| crystal | space group | case | theory | remark | result | experimental value |
|---|---|---|---|---|---|---|
| Ca2LaAl9 | R-3m | Mg dopant on a Ca site, 1/8 substitution | r2SCAN+SOC | doubtful: it includes the strain energy of another functional's geometry | substitutional energy 1.1 eV | - |
| Zr2PdNiGe4 | Pm | In dopant on a Ge site (next to 3 Ge, 2 Ni, 2 Pd and 2 Zr), 1/16 substitution | PBEsol | - | DOS near EF (about ±0.4 eV) 0.350 states/eV per atom | - |
| Fe2Co2PtNi | P-3m1 | - | LDA | - | DOS near EF (about ±0.2 eV) 0.808 states/eV per atom; spin polarisation near the Fermi level -57.53 %; largest atomic spin magnetic moment 2.815 μ_B | - |
| SnSi7C8 | C2 | neutral C-on-Si antisite (site 2 of 4), 48-atom cell | HSE06 | - | theoretical width of the largest electronic gap close to EF 2.351 eV; theoretical energy gap between occupied and unoccupied states 2.351 eV | - |
| Sn3AsTe2 | P-1 | Se dopant on a Te site, 1/12 substitution | SOGGA | doubtful: it includes the strain energy of another functional's geometry | substitutional energy -0.3 eV | - |
| MgWO4 | I41/a | - | PBEsol | - | CBM effective mass 1.54 m₀ | - |
| Ba7Al10 | R-3m | Ge substituting for Al (site 2 of 3), 1 in 20 | PBEsol | - | substitutional energy -0.7 eV | - |
| Mg2ZrPt9 | P4/mmm | Pd substituting for Pt (site 1 of 4), 1 in 18 | TM | - | DOS near EF (about ±0.4 eV) 0.689 states/eV per atom | - |
| ordered Cd0.75Zn0.25S0.25Se0.75 | Pm | neutral vacant Se site (site 1 of 3), 32-atom supercell, referenced to the pure elements | PET-OMAD-S (machine-learned potential) | - | E_f 2.1 eV | - |
| KNbO3 | R-3 | - | r2SCAN | - | ΔHf -2.8 eV atom⁻¹ | KNbO3 (orthorhombic perovskite, Amm2): formation enthalpy = -1336 kJ/mol, or -2.769 eV/atom (powder, 298 K, oxide melt solution calorimetry with thermochemical cycle) |
| LaScAl2 | Fm-3m | neutral Al vacancy, 64-atom cell | HSE06 | - | DOS near EF (about ±0.4 eV) 0.380 states/eV per atom | - |
| hexagonal Laves phase ZrV2 | - | Mo dopant on a vanadium site (site 2 of 2), 1/24 substitution | LDA | doubtful: it includes the strain energy of another functional's geometry | substitutional energy -0.5 eV | - |
| Sr2FeCoN4 | Cmc21 | - | HSE06 | - | theoretical band gap 0.0 eV | - |
| Cu3AuLi16 | I4/m | - | r2SCAN | - | DOS near EF (about ±0.4 eV) 0.353 states/eV per atom; ΔH_mix relative to AuLi4 (I4/m) and CuLi4 (I4/m) 0.452 meV per atom | - |
| La4YIn5 | P4/mmm | - | PBEsol | - | DOS near EF (about ±0.2 eV) 0.597 states/eV per atom | - |
| SrCu2SnSb2 | P-3m1 | - | MVS | - | DOS near EF (about ±0.4 eV) 0.152 states/eV per atom | - |
| pyrite-type MgO2 | - | - | HSE06 | - | ΔHf -1.8 eV atom⁻¹ | formation enthalpy = -622 kJ/mol, or -2.15 eV/atom (298 K) |
| Ca3Ga2O6 | I4/mmm | (101) surface, 3.7 Å thin film | HSE12 | - | ionization potential (IP) 6.8 eV | - |
| Ti2Pt3Zn2 | R-3m | Ga dopant on a Zn site, 1/8 substitution | r2SCAN+rVV10+SOC | - | substitutional energy 0.0 eV | - |
| Fr2NaAgS2 | C2/m | - | PBEsol | - | direction-averaged hole mass mh (harmonic mean) 1.119 m₀; ΔH_mix relative to FrAgS (Cmcm) and FrNaS (Cmcm) -11.89 meV per atom | - |
| Ti2Pt3S5Se5 | P3m1 | neutral S-on-Ti antisite defect (next to 6 S), 45-atom simulation cell | r2SCAN | - | DOS near EF (about ±0.4 eV) 0.203 states/eV per atom | - |
| Ru4Rh3 | P63/m | neutral Rh-on-Ru antisite defect (next to 5 Rh and 7 Ru), supercell of 28 atoms, under ruthenium-rich conditions | HSE06 | doubtful: it includes the strain energy of another functional's geometry | E_f 0.1 eV | - |
| K2MgCoH6 | P-3 | neutral Li interstitial, 30-atom simulation cell | rev-vdW-DF2 | - | DOS near EF (about ±0.4 eV) 0.258 states/eV per atom | - |
| Na2OsRuF12 | C2 | - | optPBE-vdW | doubtful: it includes the strain energy of another functional's geometry | ΔH_mix relative to NaRuF6 (P312) and NaOsF6 (P312) 0.062 meV per atom | - |
| CrF5 | Pbcm | - | r2SCAN | - | largest atomic spin magnetic moment 0.881 μ_B | - |
| Ti2SnN | P63/mmc | - | PET-OMAD-S (machine-learned potential) | - | bulk elastic modulus 140 GPa | - |
| Ga5Al2Sb7 | Cm | Sn dopant on a Ga site (site 5 of 5), 1/15 substitution | PBEsol | - | lattice parameter a 7.560 Å; cell length b 4.374 Å; unit-cell parameter c 24.86 Å; average nearest-neighbor distance at the 4-coordinate dopant site 2.835 Å; relative change in volume per atom 1.826 % | - |
| Mg2Ag2In | P4/mbm | (100) surface, 3.8 Å thin film | r2SCAN | - | average nearest-neighbor distance 2.823 Å; geometric slab thickness excluding atomic radii 2.286 Å; minimum interatomic distance 2.769 Å | - |
| CaLa2Pt2 | P4/mbm | (100) surface, 4.0 Å thin film | HISS+SOC | doubtful: it includes the strain energy of another functional's geometry | surface energy per unit area 0.9 J/m² | - |
| GdFe2B2 | I4/mmm | - | optPBE-vdW | - | DOS near EF (about ±0.4 eV) 0.812 states/eV per atom; spin polarisation near the Fermi level -32.67 %; largest atomic spin magnetic moment 6.780 μ_B | - |
| Ba4SrB3N6 | Im-3m | neutral O interstitial, 28-atom cell, from the pure elements | MACE-MPA-0 (machine-learned potential) | doubtful | E_f -2.8 eV | - |
| LaCu4P3 | P4/mmm | O substituting for P (4-fold site), 1 in 12 | SevenNet-0 (machine-learned potential) | - | substitutional energy -0.3 eV | - |